Computed values

Na2TlInBr4 in P-1 was studied in r2SCAN, where its calculated band gap equals 1.43 eV.

Au3SiTe4 in I-42m was studied in HSE06, where its DOS within ~0.2 eV of EF equals 0.450 states/eV per atom.

C4H9N7 in P21/m (at 6 GPa) was studied in HSE06+D3(BJ) (remark: doubtful), where its conduction-band effective mass equals 3.63 m_0.

Within LMBJ, Y2AsPO6 in R3m (on the lattice of Sc2AsPO6) is found to have a calculated band gap of 5.58 eV.

Within PBEsol, ilmenite-type MgGeO3 in R-3 (-1% uniaxial strain along [0001]) is found to have a hole conductivity effective mass (directional harmonic mean) of 2.102 m_0, an energy relative to the unstrained structure of 0.918 meV per atom and a uniaxial stress (tension positive) of -2.645 GPa.

In3Al3P5Sb in P3m1 was studied in r2SCAN, where its unit-cell parameter a equals 4.080 Å, its length of lattice vector c equals 20.23 Å, its crystal density equals 3.996 g/cm^3 and its average nearest-neighbor distance equals 2.466 Å.

Within r2SCAN+D3(BJ)-ATM+SOC, C4H5F3O3 in P-1 (at 6 GPa) (remark: doubtful) is found to have a conduction-band effective mass of 4.41 m_0.

KMg4PAs2 in P4/mmm (at 4 GPa) was studied in HSE06, where its unit-cell parameter a equals 4.277 Å, its length of lattice vector c equals 9.716 Å, its crystal density equals 2.963 g/cm^3, its average nearest-neighbor distance equals 2.695 Å, its shortest bond length from Mg to its first coordination sphere equals 2.556 Å and its longest Mg bond length in the first coordination shell equals 2.668 Å.

Sr2NiO2Cl2 in I4/mmm (↑↓↑↓ spin stacking of (101) planes) was studied in PBEsol, where its crystal density equals 4.702 g/cm^3 and its average nearest-neighbor distance equals 2.399 Å.

Within AM05, La4O3 in I4/mmm is found to have a DOS within ~0.2 eV of EF of 0.673 states/eV per atom.

Within optB88-vdW, AgNiI4 in C2 is found to have a net magnetization of 0.00 Bohr magnetons per atom.

As measured, BaTiO3 (Pm-3m) has a volume of 12.86 Å³/atom (diffraction). Within SevenNet-l3i5 (machine-learned potential), cubic BaTiO3 in Pm-3m is found to have an atomic volume of 13.1 Å³ per atom.